crystal  space group  case  functional  result  experimental value
CaMgSe₂  Cmcm, No. 63  -  HSE06 hybrid DFT  D_calc 3.617 g/cm3; avg. NN distance rNN 2.647 Å; cell parameter a 4.260 Å; lattice parameter b 16.58 Å; unit-cell edge length c 5.780 Å; d_avg (Se site to first-shell neighbours) 2.849 Å  -
ScAgSi  P6̄m2, No. 187  -  GGA-PBEsol  D_calc 5.902 g/cm3; avg. NN distance rNN 2.651 Å; cell parameter a 4.333 Å; unit-cell edge length c 3.131 Å; mean distance between the silicon site and the 3 closest atoms 2.502 Å  -
MgCd₃Zn₃S₇  R3m, No. 160  -  r2SCAN meta-GGA  D_calc 4.138 g/cm3; avg. NN distance rNN 2.396 Å; cell parameter a 3.972 Å; unit-cell edge length c 68.93 Å; mean distance between the sulfur site and the 4 closest atoms 2.445 Å  -
MgTiIrTl  F-43m  -  r2SCAN meta-GGA  D_calc 11.45 g/cm3; avg. NN distance rNN 2.806 Å; cell parameter a 6.479 Å; mean distance between the thallium site and the 8 closest atoms 2.806 Å  -
CaRhO₆Cl  P312, No. 149  -  r2SCAN meta-GGA  D_calc 4.370 g/cm3; avg. NN distance rNN 1.838 Å; cell parameter a 4.919 Å; unit-cell edge length c 4.977 Å; mean distance between the chlorine site and the 6 closest atoms 1.747 Å  -
Cu₂SnSb  R3̄m, No. 166  -  GGA-PBEsol  D_calc 8.034 g/cm3; avg. NN distance rNN 2.671 Å; cell parameter a 4.021 Å; unit-cell edge length c 16.27 Å; mean distance between the copper site and the 6 closest atoms 2.690 Å  -
MgScGa₆  P4/mmm, No. 123  -  r2SCAN meta-GGA  D_calc 5.854 g/cm3; avg. NN distance rNN 2.892 Å; cell parameter a 5.813 Å; unit-cell edge length c 4.093 Å; mean distance between the scandium site and the 12 closest atoms 2.910 Å  -
Ba4P2ClBr  P2/m  -  r2SCAN meta-GGA  D_calc 4.113 g/cm3; avg. NN distance rNN 3.251 Å; cell parameter a 8.112 Å; lattice parameter b 4.683 Å; unit-cell edge length c 8.183 Å; conventional unit cell angle β 109.3 °  -
LiCaZn₄Ga₂Al₂  C222, No. 21  -  r2SCAN meta-GGA  D_calc 4.582 g/cm3; avg. NN distance rNN 2.618 Å; lattice parameter b 11.60 Å; avg. distance from Ca to its 16 NNs 3.279 Å; avg. distance from Li to its 16 NNs 3.286 Å  -
half-Heusler TiPtGe  F4̄3m, No. 216  (110) biaxial strain, ε = -1.5%  r2SCAN meta-GGA  D_calc 10.13 g/cm3; avg. NN distance rNN 2.548 Å; minimum first-shell coordination distance d_min of Ge 2.549 Å; longest Ge–neighbour distance in the first coordination sphere 2.574 Å; ε⊥ (normal to the (110) plane) 1.277 %  -
full-Heusler ZrNi₂Sn  -  -  r2SCAN meta-GGA  D_calc 8.845 g/cm3; avg. NN distance rNN 2.712 Å; cell parameter a 6.264 Å; mean distance between the zirconium site and the 8 closest atoms 2.712 Å  density = 8.82 g/cm³ (MnCu2Al type (Heusler), X-ray density, X-ray powder diffraction), a = 6.27 Å (MnCu2Al type (Heusler), X-ray powder diffraction)
HfS₂  Fd3̄m, No. 227  -  r2SCAN meta-GGA  D_calc 5.850 g/cm3; avg. NN distance rNN 2.543 Å; cell parameter a 10.33 Å; mean distance between the hafnium site and the 6 closest atoms 2.543 Å  HfS2 (hexagonal, P-3m1): density = 6.03 g/cm³ (theoretical density)
SrCd₂O₃  Immm, No. 71  -  r2SCAN meta-GGA  D_calc 6.610 g/cm3; avg. NN distance rNN 2.295 Å; cell parameter a 3.405 Å; lattice parameter b 4.594 Å; unit-cell edge length c 11.58 Å; mean distance between the cadmium site and the 5 closest atoms 2.277 Å  -
SnS₂  I4̄2d, No. 122  -  r2SCAN meta-GGA  D_calc 3.515 g/cm3; avg. NN distance rNN 2.409 Å; cell parameter a 5.900 Å; unit-cell edge length c 9.925 Å; mean distance between the tin site and the 4 closest atoms 2.409 Å  SnS2 (α): density = 4.5 g/cm³
BaCaCdAs2  Cmc21  -  r2SCAN meta-GGA  D_calc 5.128 g/cm3; avg. NN distance rNN 2.890 Å; cell parameter a 4.458 Å; lattice parameter b 17.84 Å; unit-cell edge length c 7.160 Å; d_avg (As site to first-shell neighbours) 3.008 Å  -
CdIn2SiO6  R-3  -  r2SCAN meta-GGA  D_calc 6.815 g/cm3; avg. NN distance rNN 1.912 Å; cell parameter a 5.440 Å; unit-cell edge length c 13.29 Å; mean distance between the silicon site and the 6 closest atoms 1.805 Å  -
ZrTiPdIn  P4mm, No. 99  -  GGA-PBEsol  D_calc 8.266 g/cm3; avg. NN distance rNN 2.817 Å; cell parameter a 3.011 Å; unit-cell edge length c 7.985 Å; mean distance between the palladium site and the 12 closest atoms 2.872 Å  -
BaAg₂SiTeS₂Se  Cm, No. 8  -  r2SCAN meta-GGA  D_calc 5.173 g/cm3; avg. NN distance rNN 2.473 Å; cell parameter a 8.357 Å; lattice parameter b 9.693 Å; unit-cell edge length c 6.574 Å; conventional unit cell angle β 128.2 °  -
Co₉Ni₂Ir  P6̄2m, No. 189  -  r2SCAN meta-GGA  D_calc 10.55 g/cm3; avg. NN distance rNN 2.466 Å; cell parameter a 4.332 Å; unit-cell edge length c 8.137 Å; avg. distance from Ni to its 12 NNs 2.513 Å; avg. distance from Ir to its 12 NNs 2.522 Å  -
Ru3NbN4  Pm-3m  -  GGA-PBEsol  D_calc 9.515 g/cm3; avg. NN distance rNN 2.145 Å; cell parameter a 4.289 Å; mean distance between the ruthenium site and the 6 closest atoms 2.145 Å  -
YAlSi  Cmcm, No. 63  -  r2SCAN meta-GGA  D_calc 3.625 g/cm3; avg. NN distance rNN 2.572 Å; cell parameter a 4.183 Å; lattice parameter b 11.08 Å; unit-cell edge length c 5.694 Å; mean distance between the silicon site and the 2 closest atoms 2.430 Å  a = 3.995, b = 10.298, c = 5.708 Å (diffraction, on the paper's own axes)
WNbMoAl  P4mm, No. 99  -  r2SCAN meta-GGA  D_calc 10.26 g/cm3; avg. NN distance rNN 2.755 Å; cell parameter a 3.323 Å; unit-cell edge length c 5.861 Å; mean distance between the tungsten site and the 14 closest atoms 2.938 Å  -
Sn₂TiSe₆  C2/m, No. 12  -  r2SCAN+D3(BJ)  D_calc 5.525 g/cm3; avg. NN distance rNN 2.633 Å; cell parameter a 16.58 Å; lattice parameter b 3.736 Å; unit-cell edge length c 7.584 Å; conventional unit cell angle β 103.8 °  -
Cs₂MoOBr₅  I4mm, No. 107  -  HSE06 hybrid DFT  D_calc 3.953 g/cm3; avg. NN distance rNN 2.668 Å; cell parameter a 7.742 Å; unit-cell edge length c 10.90 Å; d_avg (Br site to first-shell neighbours) 2.595 Å  -
MgZn₄Se₂Te₃  R3m, No. 160  -  HSE06 hybrid DFT  D_calc 5.015 g/cm3; avg. NN distance rNN 2.558 Å; cell parameter a 4.263 Å; unit-cell edge length c 52.16 Å; mean distance between the magnesium site and the 4 closest atoms 2.642 Å  -
Mg2SnPb3As4  Pm  -  GGA-PBEsol  D_calc 7.145 g/cm3; avg. NN distance rNN 2.785 Å; cell parameter a 7.085 Å; lattice parameter b 4.099 Å; unit-cell edge length c 9.036 Å; conventional unit cell angle β 105.4 °  -
IrNi  P4/mmm  -  r2SCAN meta-GGA  D_calc 16.80 g/cm3; avg. NN distance rNN 2.574 Å; cell parameter a 2.651 Å; unit-cell edge length c 3.528 Å; mean distance between the nickel site and the 12 closest atoms 2.600 Å  -
Li₂SrGeS₄  I4̄2m, No. 121  -  HSE06 hybrid DFT  D_calc 2.987 g/cm3; avg. NN distance rNN 2.384 Å; cell parameter a 6.542 Å; unit-cell edge length c 7.857 Å; mean distance between the strontium site and the 8 closest atoms 3.153 Å  density = 3.027 g/cm³ (tetragonal, X-ray density), a = 6.542, c = 7.751 Å (tetragonal)
LaPbSbO₆  P312, No. 149  -  r2SCAN meta-GGA  D_calc 6.975 g/cm3; avg. NN distance rNN 2.069 Å; cell parameter a 5.470 Å; unit-cell edge length c 5.180 Å; mean distance between the lead site and the 6 closest atoms 2.171 Å  -
Ba4PBr5  Immm  -  r2SCAN meta-GGA  D_calc 4.067 g/cm3; avg. NN distance rNN 3.248 Å; cell parameter a 4.877 Å; lattice parameter b 8.826 Å; unit-cell edge length c 18.59 Å; avg. distance from Br to its 3 NNs 3.283 Å  -
KRb₂Sc₃Te₆  Cm, No. 8  -  r2SCAN meta-GGA  D_calc 4.531 g/cm3; avg. NN distance rNN 3.112 Å; cell parameter a 7.464 Å; lattice parameter b 12.93 Å; unit-cell edge length c 8.795 Å; conventional unit cell angle β 106.4 °  -
TeS  P6₃/mmc, No. 194  -  GGA-PBEsol  D_calc 6.016 g/cm3; avg. NN distance rNN 2.877 Å; cell parameter a 3.550 Å; unit-cell edge length c 8.076 Å; min. NN distance for Te 2.877 Å  -